{"formula": "Ga2ScN3", "sg": "P6_3mc, #186", "case": "at the lattice parameters of Ga2AlN3", "xc": "DFT-PBE", "lowest zone-center optical phonon frequency (negative if imaginary) [cm⁻¹]": 36.88, "average high-frequency dielectric constant": 6.133, "direction-averaged n(0)": 2.476, "refractive index difference ne − no": 0.000}
{"formula": "AlN", "sg": "P-6m2, #187", "xc": "DFT-HSE06", "calculated minimum vertical band gap [eV]": 2.872, "experimental value": "AlN (F-43m): smallest direct gap 5.93 eV (film, spectroscopic ellipsometry)"}
{"formula": "PbZrO3", "sg": "P4mm, #99", "xc": "rVV10", "conduction-band effective mass [m₀]": 0.33}
{"formula": "CdSiSeTe2", "sg": "R3m, #160", "xc": "r2SCAN+rVV10", "remark": "doubtful: the k-mesh, or the interpolation on it, may be too coarse", "electronic DOS in a window of about ±0.2 eV centered on the Fermi energy [states/eV per atom]": 0.426}
{"formula": "ordered YSc0.5In0.5N2", "sg": "R3m, #160", "case": "(0001) biaxial strain, ε = -1.5%", "xc": "DFT (LDA)", "calculated VBM–CBM gap [eV]": 0.62}
{"formula": "ReSTe", "sg": "R3m, #160", "xc": "optB88-vdW", "electronic DOS in a window of about ±0.2 eV centered on the Fermi energy [states/eV per atom]": 0.726, "⟨vF⟩ [10⁵ m/s]": 3.577, "arithmetic mean of the Voigt and Reuss shear moduli [GPa]": 29.70, "polycrystalline Young's modulus (Hill) [GPa]": 74.59, "elastic constant C11 [GPa]": 135.2, "elastic constant C12 [GPa]": 26.06}
{"formula": "In3Se2S", "case": "ultrathin sheet, +1.5% equibiaxial in-plane strain", "xc": "HSE06@PBE", "remark": "doubtful", "EA [eV]": 4.46}
{"formula": "ordered InTe0.5Se0.5", "sg": "R3m, #160", "xc": "SCAN", "calculated minimum vertical band gap [eV]": 0.288}
{"formula": "ordered BTa0.5Nb0.5O4", "sg": "I-4m2, #119", "xc": "DFT (LDA)", "static k value": 14.8}
{"formula": "Pd5Cu2", "sg": "C2/m", "case": "+3.6% shear strain between [100] and [010]", "xc": "PET-OMat-S (machine-learned potential)", "strain energy [meV atom⁻¹]": 4.436, "τ_shear [GPa]": 2.731}
{"formula": "Ta3VO10", "sg": "Pm", "case": "-0.8% biaxial strain in the (001) plane", "xc": "SevenNet-l3i5 (machine-learned potential)", "strain energy [meV atom⁻¹]": 1.434, "half-trace of the in-plane stress tensor (compression negative) [GPa]": -2.188}
{"formula": "Cd2HgS2Se", "sg": "P3m1", "xc": "DFT-PBE", "lowest zone-center optical phonon frequency (negative if imaginary) [cm⁻¹]": 27.61}
{"formula": "TaRhCo2", "sg": "P4/mmm", "xc": "PET-OMat-S (machine-learned potential)", "lowest zone-center optical phonon frequency (negative if imaginary) [cm⁻¹]": 134.5}
{"formula": "Ti3MoSi4", "sg": "Pm, #6", "xc": "DFT-r2SCAN", "electronic DOS in a window of about ±0.2 eV centered on the Fermi energy [states/eV per atom]": 0.544}
{"formula": "ordered Mg0.25Cd0.25Zn0.5O", "sg": "Pm, #6", "xc": "DFT-PBE", "remark": "doubtful: it includes the strain energy of another functional's geometry", "E_f [eV per atom]": -1.59}
{"formula": "MgCuPCl", "sg": "R3m, #160", "xc": "DFT-PBE", "remark": "doubtful: it includes the strain energy of another functional's geometry", "E_f [eV per atom]": -0.67}
{"formula": "MnBr2", "case": "ultrathin sheet, +1.5% equibiaxial in-plane strain", "xc": "DFT-PBE", "mean nearest-neighbor separation [Å]": 2.718, "thickness between the outermost atoms [Å]": 2.968, "shortest Br nearest-neighbour distance [Å]": 2.718, "maximum first-shell bond length around bromine [Å]": 2.718}
{"formula": "cubic perovskite SrTiO3", "case": "(001) biaxial strain, ε = +3%", "xc": "DFT (LDA)", "remark": "without LO-TO splitting", "top zone-centre optical mode [cm⁻¹]": 566, "experimental value": "unstrained SrTiO3 (cubic perovskite, Pm-3m): highest zone-centre phonon 546 cm⁻¹ (earlier experimental reports)"}
{"formula": "ordered LiTa0.5Nb0.5O3", "sg": "R3, #146", "case": "(0001) biaxial strain, ε = +1.5%", "xc": "DFT-PBE", "strain along the (0001) plane normal [%]": -0.363}
{"formula": "ordered Hg0.5Zn0.5S", "sg": "Cm, #8", "case": "(001) biaxial strain, ε = +0.8%", "xc": "DFT-PBE", "calculated minimum vertical band gap [eV]": 0.437}
{"formula": "SnTe", "sg": "R-3m, #166", "xc": "DFT (LDA)", "remark": "doubtful: it includes the strain energy of another functional's geometry", "E_f [eV per atom]": -0.20, "experimental value": "SnTe (NaCl structure (B1), Fm-3m): formation enthalpy -61.2 kJ/mol (298 K)"}
{"formula": "V2S5", "sg": "I4/mmm, #139", "xc": "DFT-PBEsol", "density ρ [g/cm3]": 2.200, "mean nearest-neighbor separation [Å]": 2.178, "lattice parameter along the a axis [Å]": 6.051, "unit-cell parameter c [Å]": 10.81, "mean distance between the sulfur site and the 2 closest atoms [Å]": 2.198, "experimental value": "V2S5 (phase not stated): density 3 g/cm³ (288 to 298 K)"}
{"formula": "HFeO2", "sg": "P-1", "case": "at 2 GPa", "xc": "PBEsol+U", "net spin moment [μB/atom]": 0.00}
{"formula": "Ge3N4", "sg": "I-43d, #220", "case": "at 4 gigapascals", "xc": "PBE0@PBE", "calculated VBM–CBM gap [eV]": 4.32}
{"formula": "CdMn2SnO6", "sg": "R3", "xc": "MACE-MPA-0 (machine-learned potential)", "incompressibility [GPa]": 158}
{"formula": "InBP2", "sg": "P-4m2, #115", "case": "+3% (001) biaxial strain, out-of-plane dimension fixed", "xc": "LAK", "strain energy [meV atom⁻¹]": 19.48, "half-trace of the in-plane stress tensor (compression negative) [GPa]": 5.576}
{"formula": "cassiterite (SnO2)", "xc": "DFT-PBEsol", "calculated minimum vertical band gap [eV]": 0.826, "experimental value": "band gap 3.5 eV (n-type electrode)"}
{"formula": "SmFe4Ga8", "sg": "I4/mmm, #139", "xc": "DFT-PBE", "E_f [eV per atom]": -0.28}
{"formula": "monoclinic Ag2CO3", "case": "under uniaxial strain of -0.8% in the [010] direction", "xc": "DFT-r2SCAN", "calculated VBM–CBM gap [eV]": 0.82, "experimental value": "unstrained Ag2CO3 (monoclinic, P21/m): band gap 2.5 eV"}
{"formula": "Pb2HfSnO6", "sg": "P4/m, #83", "xc": "DFT-PBEsol", "harmonic mean of the directional hole effective masses [m₀]": 0.525}
{"formula": "Dy2FeSn3", "sg": "P63/mmc", "xc": "DFT-PBE", "E_f [eV per atom]": -0.32}
{"formula": "Cu3AsSe4", "sg": "I-42m", "case": "+3% uniaxial strain along [100]", "xc": "PET-MAD-S 1.6 (machine-learned potential)", "strain energy [meV atom⁻¹]": 2.842, "σ (uniaxial, tension positive) [GPa]": 1.380}